Computed values

PBE+D3(BJ) gives tantalum incorporated on the niobium sublattice in WNbS2Se2 in #187 (sublattice concentration 1/4) a cell parameter a of 3.275 Å, a c of 12.39 Å, an average distance from the impurity site to the 6 nearest atoms of 2.564 Å and a change in average atomic volume of 0.161 %. DFT-PBEsol gives tungsten incorporated on the molybdenum sublattice in C15 Mo2Zr in #227 (sublattice concentration 1/16) a cell parameter a of 7.528 Å, an average distance from the impurity site to the 6 nearest atoms of 2.669 Å and a change in average atomic volume of 0.136 %. DFT-PBE predicts that Al4PAs3 in Cm has a cell parameter a of 13.90 Å, a b-axis length of 8.025 Å and a c of 6.948 Å. DFT-r2SCAN predicts that TiSi in #65 has a cell parameter a of 3.633 Å, a b-axis length of 4.160 Å and a c of 3.807 Å. DFT-PBEsol gives indium incorporated on the lead sublattice in SnPbTe2 in #51 (In doping level: 25%) a cell parameter a of 7.805 Å, a b-axis length of 4.360 Å, a c of 7.578 Å, an average distance from the impurity site to the 6 nearest atoms of 3.187 Å and a change in average atomic volume of -1.622 %. DFT-PBE predicts that AlInAsSb in #31 has a cell parameter a of 4.397 Å, a b-axis length of 8.742 Å, a c of 6.196 Å, a mass per unit volume of 4.720 g cm⁻³, a mean nearest-neighbour distance of 2.582 Å and an average distance between Sb and its 4 nearest neighbours of 2.737 Å. DFT-PBEsol gives AlGaO3 in #8 a cell parameter a of 12.04 Å, a b-axis length of 2.984 Å, a c of 5.738 Å, a mass per unit volume of 4.804 g cm⁻³, a mean nearest-neighbour distance of 1.827 Å and a conventional unit-cell parameter β of 103.9 °. DFT-PBEsol predicts that In3AlN4 in P3m1 has a cell parameter a of 3.419 Å, a c of 11.17 Å, a mass per unit volume of 6.275 g cm⁻³, a mean nearest-neighbour distance of 2.048 Å and an average distance between Al and its 4 nearest neighbours of 1.997 Å. DFT-PBE predicts that Si substituting for Ga in Cu2InGaSe4 in I-4 (1 in 4) has a cell parameter a of 5.778 Å, a c of 11.56 Å, an average distance from the impurity site to the 4 nearest atoms of 2.450 Å and a change in average atomic volume of 0.191 %. DFT-PBEsol gives PtAg3 in #221 a cell parameter a of 4.011 Å, a mass per unit volume of 13.35 g cm⁻³, a mean nearest-neighbour distance of 2.836 Å and a shortest interatomic distance d_min of 2.836 Å. DFT-PBE gives nitrogen incorporated on the oxygen sublattice (site 4 of 4) in ordered Cd0.25Zn0.75O in #160 (N doping level: 25%) a cell parameter a of 3.300 Å, a c of 33.59 Å, an average distance from the impurity site to the 4 nearest atoms of 2.051 Å and a change in average atomic volume of -1.324 %. DFT-PBEsol gives Cd3F2Br4 in I4/mmm a cell parameter a of 7.926 Å, a c of 8.523 Å, a mass per unit volume of 4.310 g cm⁻³, a mean nearest-neighbour distance of 2.419 Å and an average distance between Cd and its 2 nearest neighbours of 2.304 Å. DFT-PBE predicts that oxygen incorporated on the nitrogen sublattice (site 4 of 6) in Al5GaN6 in #8 (O doping level: 16.7%) has a cell parameter a of 11.56 Å, a b-axis length of 3.140 Å, a c of 7.619 Å, an average distance from the impurity site to the 4 nearest atoms of 1.994 Å and a change in average atomic volume of 2.665 %. DFT-PBE gives In6As5Sb in #6 a cell parameter a of 7.670 Å, a b-axis length of 4.429 Å, a c of 10.85 Å and a conventional unit-cell parameter β of 90.06 °. PBE+D3(BJ) predicts that antimony incorporated on the selenium sublattice (site 3 of 5) in ordered WSe1.25Te0.75 in #156 (sublattice concentration 1/15) has a cell parameter a of 3.366 Å, a c of 26.21 Å, an average distance from the impurity site to the 3 nearest atoms of 2.738 Å and a change in average atomic volume of 0.417 %. DFT-PBE predicts that Cu2CsI3 in #63 has a cell parameter a of 11.59 Å, a b-axis length of 14.66 Å and a c of 5.470 Å. Measurements on Cu2CsI3 (Cmcm) find a = 10.548, b = 13.172, c = 6.097 Å (diffraction, on the paper's own axes). PBE+D3(BJ) predicts that ordered GaTe0.5Se0.5 in #156 has a cell parameter a of 3.934 Å and a c of 32.57 Å. DFT-PBEsol gives ordered Ga0.25Al0.75N in #215 a cell parameter a of 4.407 Å, a mass per unit volume of 4.011 g cm⁻³, a mean nearest-neighbour distance of 1.902 Å and an average distance between Ga and its 4 nearest neighbours of 1.949 Å. DFT-PBEsol gives C15b Ni4MgCa a cell parameter a of 6.906 Å. DFT-PBEsol gives lead incorporated on the tin sublattice in SnCuF6 in #2 (sublattice concentration 1/4) a cell parameter a of 5.158 Å, a b-axis length of 5.222 Å, a c of 5.452 Å, an average distance from the impurity site to the 6 nearest atoms of 2.111 Å and a change in average atomic volume of 1.714 %. PBE+D3(BJ) gives sulfur incorporated on the bromine sublattice in CdI2-type MgBr2 (biaxial ε∥ = -0.5% on (0001), doping level 1/18) a cell parameter a of 3.795 Å, a c of 6.237 Å, an average distance from the impurity site to the 3 nearest atoms of 2.490 Å and a change in average atomic volume of -0.789 %. DFT-PBE gives O substituting for N (site 4 of 8) in GeSi2N4 in Pm (1 in 16) a cell parameter a of 7.845 Å, a b-axis length of 2.981 Å, a c of 7.963 Å, an average distance from the impurity site to the 3 nearest atoms of 1.874 Å and a change in average atomic volume of 1.880 %. DFT-PBE gives SnSi3C2Ge2 in #156 a cell parameter a of 3.643 Å and a c of 12.07 Å. DFT-PBEsol predicts that Sb substituting for Si (site 3 of 3) in MoSiC2 in P3m1 (1 in 12) has a cell parameter a of 3.110 Å, a c of 16.62 Å, an average distance from the impurity site to the 4 nearest atoms of 2.091 Å and a change in average atomic volume of 1.588 %.